tetragonal BiOBr by rev-vdW-DF2 => volume per atom 21.2 A^3/atom; vs experiment: volume 20.64 Å³/atom (diffraction)
hexagonal RbTlSc2Te4 in P-6m2, No. 187 by HSE06 => volume per atom 33.0 A^3/atom
Cu2CaGeTe4 in Fmm2 by MACE-MPA-0 (machine-learned potential) => volume per atom 31.1 A^3/atom
HfNbCoSi2 in C2/m by PBEsol => volume per atom 14.5 A^3/atom